First-principles data

According to r2SCAN, Tb4PtGa12 (Im-3m) has a V/N of 19 Å^3/atom.
At the r2SCAN level, Fe7Co24Sn (Pm-3m) shows a V/N of 11 Å^3/atom.
According to r2SCAN, interstitial Mg in Ba4Ta2O9 (P63/m) has a binding energy of a single interstitial Mg atom of -1.94 eV, an insertion voltage V_ins (one Mg atom added) of -0.97 V, a relaxation volume of one Mg interstitial of -53.4 Å³ and a change in total cell magnetisation on addition of one magnesium atom of 0.00 μB.
At the derived from r2SCAN, and from the RPA on the lowest face (on RPBE's orbitals, with r2SCAN's relaxation) level, B2 CaCd shows a Rice–Thomson ratio μb/γ (b = atomic spacing, γ = RPA surface energy) of 8.25.
At the r2SCAN level, a CaTi2O5(121) slab (Pbam) shows a surface energy per unit area of 1.1 J/m2.
According to r2SCAN+rVV10, a Hg2CdTeSe2(310) slab (Cmc21) has a surface energy per unit area of 0.3 J/m2.
According to PBEsol, a ZrCo2Si2(001) slab (I4/mmm) (no spin) has a vacuum work function of 3.5 eV.
At the r2SCAN level, a dilute W solute in Hf5BN4 (I4/m) shows a tungsten heat of solution of 2.69 eV, a W solution enthalpy at saturation of 2.71 eV and a lattice volume change per dissolved tungsten atom of -4.3 Å³.
According to r2SCAN+rVV10, rock-salt titanium(IV) carbide (no spin) has a formation energy from the elements of -1.0 eV per atom. In the lab, TiC (Fm-3m) shows a formation enthalpy of -184.1 kJ/mol (298.15 K, oxygen bomb calorimetry).
At the a hybrid's calculation of manganese's light (HSE06 ΔSCF on r2SCAN+U's structure, scaled to measurement) level, TlZnPO4 (thallium zinc phosphate) (P21) shows a photon energy of Mn(II) emission of 1.813 eV.
According to r2SCAN, the (10-2) surface of AgZn3InS5 (P21) has a surface energy per unit area of 0.4 J/m2.
According to B3LYP, Ba8Sr7Bi8PtIn8O48 (P1) has a V/N of 15 Å^3/atom.
At the r2SCAN level, Cs2PdC2 (P-3m1) shows a V/N of 29 Å^3/atom. In the lab, it shows a volume of 29.02 Å³/atom (diffraction).
According to r2SCAN, IrB2 (iridium diboride) (Pmmn) has a B0 of 291 GPa.
According to r2SCAN, Co5Al3 (Cmmm) has a V/N of 11 Å^3/atom.
At the HSE06 level, Li2CdSiS4 (Pmn21) shows a computed Eg (direct) of 3.90 eV and a bandgap calculated with spin–orbit coupling (SOC) of 3.88 eV. Experimentally, it has a band gap of 3.76 eV and a band gap of 3.76 eV (orthorhombic).
According to r2SCAN+U, La4Co3O9 (Pnma) has a density of 6.57 g/cm3 and a formation energy ΔEcp relative to the most competing phases of 20 meV atom⁻¹.
At the r2SCAN level, Zr3SiO (Cmcm) shows a B0 of 162 GPa.
At the r2SCAN level, Mg2In2Te5 (P-3m1) shows a computed energy band gap of 0.8 eV.
According to the study of a defect in DD-RSH-CAM (with r2SCAN's lattice and size correction), the Mn_Si defect in α-trisilicon tetranitride has a donor level below the CBM (DD-RSH-CAM) of 6.53 eV, a DD-RSH-CAM acceptor transition level of the defect relative to the valence band maximum of 1.69 eV and a depth of the deepest CTL from the closest band edge (DD-RSH-CAM functional) of 3.42 eV.
At the the study of doping limits (r2SCAN+rVV10, against HSE06's band edges) level, Na5BaI7 (Cmcm) shows an n-type doping limit below the conduction band minimum of -0.05 eV, a p-type doping limit relative to the valence band maximum of 0.39 eV and a max(n-type doping limit below CBM, p-type doping limit above VBM) of 0.39 eV.
According to r2SCAN, interstitial B in ZnHfN2 (P3m1) has a relaxation volume of one B interstitial of 13.0 Å³ and a change in total cell magnetisation on addition of one boron atom of 0.00 μB.
According to r2SCAN+rVV10, a MgCdSi2P4(101) slab (I-4) has a surface energy per unit area of 1.2 J/m2.
According to r2SCAN, Sc4Sb3Se (R-3m) has a net magnetic moment μ of 0.0 μB per atom.
According to RPBE, the (100) surface of rock-salt HfC (Fm-3m) (remark: on (100), O next to Hf, H to C and Hf) has a RPBE activation energy for H2O* dissociation of 0.35 eV and a DFT-RPBE transition state energy for dissociative chemisorption of H2O of -0.021 eV.
According to r2SCAN+D4, alpha-trizinc divanadate has a V/N of 11 Å^3/atom.
At the evGW0 from r2SCAN level, Te4O9 (R-3) shows a minimum direct band gap (evGW0) of 4.54 eV.
According to the study of doping limits (r2SCAN, against HSE06's band edges), CdCrO4 (Cmcm) has an n-type doping limit below the conduction band minimum of -0.12 eV, a p-type doping limit relative to the valence band maximum of 1.75 eV and a lower of the n-type and p-type doping limits of -0.12 eV.
According to r2SCAN, an YGeSi(041) slab (Cmcm) has a surface energy per unit area of 0.8 J/m2.
At the r2SCAN level, MoPd12 (Im-3) shows a V/N of 15 Å^3/atom.
At the a fit to the RPA's screening (on r2SCAN's bands) level, ZnBeGe2N4 (I-4) shows a range-separation parameter of 1.45 Å⁻¹.
At the HSE06 level, PbB4O7 (lead tetraborate) (Pmn21) shows a formation energy from the elements of -2.3 eV per atom. Experiment gives it a formation enthalpy of -2858 kJ/mol, or -2.468 eV/atom (298 K).